compound	symmetry	case	functional	formation energy [eV per atom]	measured
nickel monoboride	P2₁3, No. 198	-	r²SCAN	-0.04	NiB (Cmcm): formation enthalpy = -46 kJ/mol (quoted from thermochemical reference data)
Sr₃Pd₂	P3̄m1, No. 164	-	r²SCAN	-0.47	-
dirubidium tungstate	Cmcm, No. 63	-	GGA-PBE	-2.21	-
strontium superoxide	I4/mcm, No. 140	-	r²SCAN	-1.18	-
Ca₂Ni₃Ga	R3̄m, No. 166	-	r²SCAN	-0.27	-
Li₄Pt₂PbSi	I4̄2d, No. 122	-	r²SCAN	-0.63	-
fcc strontium	-	no spin	r²SCAN+rVV10	0.01	-
K₃Ni₂F₁₀	Pmmm, No. 47	-	r²SCAN+U	-2.30	-
RbNiFeF7	P4mm	-	r²SCAN	-2.45	-
AgO₂	P4₂/mnm, No. 136	-	GGA-PBE	0.33	-
CsGeIBr₂	P4/mmm, No. 123	-	r²SCAN+rVV10	-1.12	-
Na₂AuP	Cmcm, No. 63	-	r²SCAN	-0.57	-
KCrSe₂	Fd3̄m, No. 227	-	GGA-PBE	-0.75	-
barium tetrafluoroborate	C2/m, No. 12	-	HSE	-3.41	-
molybdenum(III) bromide	P6₃/mcm, No. 193	-	r²SCAN+rVV10	-0.77	MoBr3 (phase not stated): formation enthalpy = -284 kJ/mol (298 K)
ReBeB	Pnma, No. 62	-	GGA-PBE	-0.33	-
Se₃I₂Br₂	C2/m, No. 12	-	r²SCAN+rVV10	0.00	-
CsMnFeSe₃	C222₁, No. 20	-	r²SCAN+rVV10	-0.91	-
ZrNi₄P₂	P4₂/mnm, No. 136	-	r²SCAN+rVV10	-0.86	-
fergusonite LaNbO4	C2/c	-	r²SCAN	-3.42	-
LiClO4	P-1	-	r²SCAN	-0.64	LiClO4 (Pnma): formation enthalpy = -380.7 kJ/mol (298 K)
LiSc₂Al₂Si₂	C2/m, No. 12	-	GGA-PBE	-0.49	-
HfTaNbO₇	P1, No. 1	no spin	r²SCAN+rVV10	-3.27	-
EuAu	Pm3̄m, No. 221	-	GGA-PBE	-0.81	-
Ni₉O₁₀	C2/m, No. 12	-	r²SCAN+U	-1.13	-
lanthanum(III) iodide	Cmcm, No. 63	-	r²SCAN	-1.78	formation enthalpy = -167.4 kcal/mol (298 K)
ZnGe₂P₂	P1, No. 1	-	r²SCAN	-0.21	-
perovskite gadolinium nickelate	Pnma, No. 62	-	GGA-PBE	-2.13	-
CaLa₂C	R3̄m, No. 166	-	GGA-PBE	-0.07	-
Hf₂GeN₂S₂	R3̄m, No. 166	-	GGA-PBE	-1.23	-
Ba₃Ag	P6₃/mmc, No. 194	-	r²SCAN	-0.07	-
K3NiO2	P42/mnm	-	r²SCAN	-1.17	-